Calculated properties

## ZrWMo (space group Imma), +1% biaxial strain in the (001) plane
MACE-MPA-0 (machine-learned potential) results
average volume per atom: 19 A^3/atom

## Hf$_{2}$KO$_{6}$Sc (space group I-42m)
GGA-PBEsol results
average volume per atom: 13 A^3/atom

## NbRu$_{4}$TaTi$_{2}$ (space group P4/mmm), -1% uniaxial strain along [110]
GGA-PBE results
average volume per atom: 15 A^3/atom

## CN$_{4}$V$_{5}$ (space group R-3m), +1% biaxial strain in the (11-20) plane
r²SCAN results
average volume per atom: 9 A^3/atom

## CsRbSnF6 (space group P3m1)
GGA-PBEsol results
average volume per atom: 18 A^3/atom

## NbSe$_{2}$SnTe$_{2}$ (space group P2/m)
PBE+D3(BJ) results
average volume per atom: 26 A^3/atom

## Cd$_{2}$Hg$_{2}$SeTe$_{3}$ (space group Cm)
Stillinger-Weber (force field) results
average volume per atom: 32 A^3/atom

## 1T'-TaTe$_{2}$ (space group C2/m)
PBE+D3(BJ) results
average volume per atom: 25 A^3/atom
observed: volume = 26.32 Å³/atom (diffraction)

## ordered ZnS$_{0.5}$Se$_{0.5}$ (space group P4/nmm)
DFT-LDA results
average volume per atom: 17 A^3/atom

## NbRuC (space group P-62m)
GGA-PBE results
average volume per atom: 12 A^3/atom

## CaSeTeZn (space group R3m)
PET-MAD-S 1.6 (machine-learned potential) results
average volume per atom: 25 A^3/atom

## Mo3SnS8 (space group Imm2), +2.25% biaxial strain in the (010) plane
PBE+D3(BJ) results
average volume per atom: 19 A^3/atom